Calculated properties

Compound, Symmetry, Case, Functional, Remark, V/N [Å³/atom], observed
tetragonal PtS, P4_2/mmc, -, rev-vdW-DF2, -, 18.8, volume 18.36 Å³/atom (diffraction)
trigonal IrCo2Si6, P-3m1, -, SevenNet-l3i5 (machine-learned potential), -, 13.6, -
cubic GeSi7, P-43m, -, PBEsol, -, 20.7, -
tetragonal ThRu2Si2, I4/mmm, -, PET-OMat-S (machine-learned potential), -, 17.4, -
rock-salt NaF, Fm-3m, +1% biaxial strain in the (001) plane, PBE, -, 13.3, "unstrained NaF (Fm-3m): volume 12.49 Å³/atom (341 K, diffraction)"
monoclinic RhCu2Al6, C2/m, under 5 GPa pressure, PET-OMat-S (machine-learned potential), -, 15.8, -
cubic Ca6N2SbAs, Fm-3m, biaxially strained by -1.2% in the (110) plane, PET-OMat-S (machine-learned potential), -, 22.0, -
tetragonal HfTa2NbC4, I4/mmm, biaxially strained by +1.5% in the (110) plane, PET-MAD-S 1.6 (machine-learned potential), -, 11.6, -
AuInCl4, C2/m, -, PBE+D3(BJ), -, 26.0, -
hexagonal SrSiN2, P-6m2, -, rev-vdW-DF2, -, 21.0, "SrSiN2 (P21/c): volume 13.71 Å³/atom (150 K, diffraction)"
CoPd3Ni2, Amm2, -, MACE-MPA-0 (machine-learned potential), -, 13.4, -
orthorhombic FePtPdNi, Pmmm, -, PET-OMat-S (machine-learned potential), -, 13.6, -
trigonal InGaN2, P3m1, -2% uniaxial deformation along [11-20], GFN1-xTB (tight binding), -, 14.8, -
rhombohedral FePd, R-3m, under 1.5 GPa pressure, PBEsol, -, 13.2, -
rhombohedral SnC, R3m, biaxially strained by +1.5% in the (0001) plane, PET-MAD-S 1.6+D3(BJ) (machine-learned potential), -, 16.3, -
willemite-II Si3N4, I-43d, -, r²SCAN, -, 9.6, "Si3N4 (P63/m): volume 10.39 Å³/atom (200 K, diffraction)"
rock-salt CrN, Fm-3m, -, PBEsol, not the ground state, 8.3, volume 8.92 Å³/atom (diffraction)
tetragonal TiMoN, I4_1md, -2.4% uniaxial deformation along [100], PET-MAD-S 1.6 (machine-learned potential), -, 12.0, -
tetragonal AsF5, I4/m, biaxially strained by +1.6% in the (001) plane, r2SCAN+D4, -, 13.0, unstrained AsF5 (P63/mmc): volume 15.42 Å³/atom (diffraction)
trigonal MgZnO2, P3m1, biaxially strained by +1% in the (0001) plane, LDA, -, 11.7, -
boron carbide (B13C2), -, -, RPBE, -, 7.6, -
orthorhombic Ru3Ni, Pmmm, under 5 GPa pressure, rev-vdW-DF2, -, 12.9, -
trigonal HfZr2Se6, P-3m1, -, MACE-MPA-0 (machine-learned potential), -, 23.6, -
quartz (SiO2), P3_221, -, PBE+D3, -, 12.8, volume 12.56 Å³/atom (diffraction)